Calculated properties

r2SCAN meta-GGA predicts that Ta₃Cr₂Si₃B (space group P6₃/mcm) has an elastic shear modulus of 138 GPa and an E of 337 GPa.
r²SCAN+rVV10 predicts that 1T-GeS₂ (space group P3̄m1) has a cell volume per atom of 20 Å³ per atom. In the lab, GeS2 (I-42d) shows a volume of 22.88 Å³/atom (diffraction).
r2SCAN meta-GGA predicts that Zr28WAl13C14 (space group P-6) (remark: the magnetic order is undecided) has a maximum on-site magnetic moment of 0.12 Bohr magnetons, a μ_0M of 0.01 T and a spin polarization ratio at the Fermi energy (absolute value) of 2 %.
the study of doping limits (r²SCAN+rVV10, against HSE06's band edges) gives ordered Mg₀.₂₅Zn₀.₇₅O (space group Pmn2₁) a p-type doping limit above the VBM of 0.07 eV and an n-type doping limit below the CBM of -1.43 eV.
PBE0 gives Sr16Hf7TeO32 (space group Pm) (no spin) a cell volume per atom of 15 Å³ per atom.
r²SCAN+rVV10 predicts that Ti2PTe2 (space group R-3m) has a barrier height for layer gliding of 1.50 meV/Å² and a barrier height for layer gliding (at the higher-barrier gap where there are two) of 1.50 meV/Å².
r²SCAN+U predicts that CuCo₂O₃(OH) (space group P2₁/m) has a compression modulus of 168 GPa.
r²SCAN+rVV10 gives Cs₂MgSnSe₄ (space group I4̄2m) an area-averaged γ of the equilibrium crystal shape (ECS) of 0.33 J m-2, a percentage of total facet area from the dominant form in the equilibrium morphology of 52 %, an equilibrium morphology flatness of 1, an elongation of the Wulff shape of 1.87, a Wadell sphericity of the Wulff polyhedron of 0.87 and a formation energy of a 5-nanometer particle of -1.099 eV per atom.